First-principles data

tetragonal gallium niobate (GaNbO4) (P-4m2, #115) by GW (G₀W₀@PBE) => calculated energy band gap 3.6 eV
tetragonal CaAgCoAs2 (I-4m2, #119) by PBE => calculated energy band gap 0.0 eV
rhombohedral SnGeSTe (R3m, #160), +1.12% shear strain between [1-100] and [0001] by HSE06@PBE => calculated energy band gap 0.5 eV
Sn3SiO8 (Pmmm) by HSE06 => calculated energy band gap 2.6 eV
hexagonal SnSSe (P6_3mc, #186) by HSE06@PBE => calculated energy band gap 1.4 eV; vs expt.: SnSSe (alloy, P-3m1): band gap 1.59 eV (nanostructure, diffuse reflectance)
C54 TiSi2 (Fddd), at 9 GPa by LDA => calculated energy band gap 0.0 eV; vs expt.: TiSi2 (face-centred orthorhombic, Fddd) at ambient pressure: band gap 0 eV (a metal, no gap)
monoclinic Ge5Si9 (C2, #5) by HSE06@PBE => calculated energy band gap 1.1 eV
trigonal TiSnS4 (P-3m1, #164), -0.8% biaxial strain in the (0001) plane by HSE06 => calculated energy band gap 1.0 eV
InGaPAs (P3m1), at 4 GPa by PW91 => calculated energy band gap 0.0 eV
SrZrO3 (Imma) by r2SCAN => calculated energy band gap 4.1 eV
tetragonal SrCaZrTiO6 (I-4, #82), -1% uniaxial strain along [100] by PBEsol => calculated energy band gap 2.9 eV
tetragonal SnSi9 (I-4m2, #119) by LAK => calculated energy band gap 0.8 eV
tetragonal PdPbBi (I4mm, #107), +1.5% biaxial strain in the (001) plane by LDA (VWN) => calculated energy band gap 0.0 eV
hexagonal K5NaSe3 (P-62m, #189), at 3 GPa by GLLB-SC => calculated energy band gap 3.9 eV
Fe3C (Cmcm), at 6 GPa by PBE => calculated energy band gap 0.0 eV; vs expt.: Fe3C (Pnma) at ambient pressure: band gap 0 eV (a metal, no gap)
YScIn2N4 (Fmmm) by PBE => calculated energy band gap 1.2 eV